compound & space group & functional & result & observed \\
\hline
MnNb4S8 & P63/mmc & r2SCAN meta-GGA & maximum atomic magnetic moment μ$_{max}$ 4.08 Bohr magnetons; saturation magnetization 0.18 T; magnitude of the spin polarization at the Fermi level 28 %; ferromagnetic stabilization energy relative to the lowest competing magnetic order 19 meV per magnetic atom & saturation moment per atom 0.3231 μB (2H-NbS2 intercalate with 2a x 2a Mn superstructure, single crystal, 2 K, SQUID-VSM magnetometry); Mn0.25NbS2 (alloy): ordered moment 3.4 μB (for Mn, 4.2 K) \\
NdSmMg$_2$Ag$_4$ & P4/mmm, #123 & GGA-PBE & bulk modulus 61 GPa & - \\
TlNbWO6 & Ima2 & HSE06 hybrid DFT & calculated minimum direct band gap 4.46 eV; ρ 6.75 g/cc; energy above the convex hull of competing phases -26 meV per atom & - \\
Na$_2$RuNbO$_6$ & R-3, #148 & r2SCAN meta-GGA & maximum atomic magnetic moment μ$_{max}$ 1.40 Bohr magnetons; saturation magnetization 0.00 T; ferromagnetic stabilization energy relative to the lowest competing magnetic order -337 meV per magnetic atom & - \\
ordered Ba$_{0.5}$Sr$_{0.5}$HfTe$_3$ & P2$_1$/m, #11 & r2SCAN+rVV10 & ρ 6.90 g/cc; cohesive energy of the solid 4.65 eV per atom & - \\
CuH$_4$TeO$_6$ & C2, #5 & GGA-PBE & enthalpy of formation -0.87 eV per atom & - \\
Li$_2$GeO$_3$ & Cmc2$_1$, #36 & r2SCAN+rVV10 & ρ 3.57 g/cc; energy above the convex hull of competing phases 25 meV per atom; cohesive energy of the solid 4.80 eV per atom & density 3.53 g/cm³ (294 K) \\
Mg(OH)$_2$ & Cmc2$_1$, #36 & HSE06 hybrid DFT & calculated minimum direct band gap 6.27 eV & - \\
RhGe$_3$BAs$_4$ & P1, #1 & r2SCAN meta-GGA & net magnetic moment μ 0.00 μ_B/atom & - \\
Lu$_2$HfRe$_5$Al & C2/c, #15 & r2SCAN meta-GGA & net magnetic moment μ 0.00 μ_B/atom & - \\
valentinite (Sb$_2$O$_3$) & - & GGA-PBE & mean atomic volume 18.6 Å3/atom & volume 16.56 Å³/atom (diffraction) \\
V$_3$B & Pm-3n, #223 & r2SCAN meta-GGA & maximum atomic magnetic moment μ$_{max}$ 0.30 Bohr magnetons; saturation magnetization 0.34 T; magnitude of the spin polarization at the Fermi level 4 %; ferromagnetic stabilization energy relative to the lowest competing magnetic order 7 meV per magnetic atom & - \\